Computed values

At the hybrid DFT (HSE06) level, MgICl (P21/m) shows a calculated band gap of 4.7 eV.
At the hybrid DFT (HSE06) level, VCrCoGa (F-43m) shows a calculated band gap of 0.0 eV.
At the hybrid DFT (HSE06) level, YPuBr6 (C2) shows a calculated band gap of 3.5 eV.
At the hybrid DFT (HSE06) level, NiCu2CsCl8 (P-3) shows a calculated band gap of 0.0 eV.
According to hybrid DFT (HSE06), InSmBa2Te5 (Cmc21) (remark: 4f levels left out) has a calculated band gap of 1.4 eV.
At the hybrid DFT (HSE06) level, V2O3 (P-1) shows a calculated band gap of 2.5 eV. In experiments on V2O3 (C2/c), the band gap is 0.6 eV (at an unstated temperature).
According to hybrid DFT (HSE06), C18S2F10 (P-1) has a calculated band gap of 2.9 eV.
According to r²SCAN+rVV10, PdGeTe3 (C2/m) has a calculated band gap of 0.3 eV.
According to hybrid DFT (HSE06), LaNpO6H2 (P-1) has a calculated band gap of 3.2 eV.
According to hybrid DFT (HSE06), Mg4CaS5 (C2/m) has a calculated band gap of 4.2 eV.
At the hybrid DFT (HSE06) level, FeAgF4 (Cmcm) shows a calculated band gap of 3.4 eV.
According to hybrid DFT (HSE06), SnTlBr3 (R3c) has a calculated band gap of 3.4 eV.